- Hf<sub>5</sub>ZrN<sub>6</sub> (C2/m): PBE density of states within about 0.4 eV of the Fermi level 0.317 states/eV per atom
- molybdenum phosphide (Amm2), neutral native P interstitial, (10-10)-oriented, in-plane biaxial strain of +2%, supercell size 32 atoms: LDA density of states within about 0.4 eV of the Fermi level 0.460 states/eV per atom
- α-PbF2 (Pnma): r2SCAN lattice constant a 6.408 Å, lattice constant b 3.880 Å, lattice constant c 7.666 Å, density 8.545 g/cm³, mean distance to the nearest neighbour 2.440 Å, shortest distance between two atoms 2.434 Å [expt.: a = 6.427, b = 3.891, c = 7.636 Å (diffraction, on the paper's own axes), density = 8.24 g/cm³ (α, orthorhombic)]
- SnSi<sub>5</sub>(11-20) (P3m1), H-capped slab of thickness 6.0 Å: PBEsol electron affinity 3.43 eV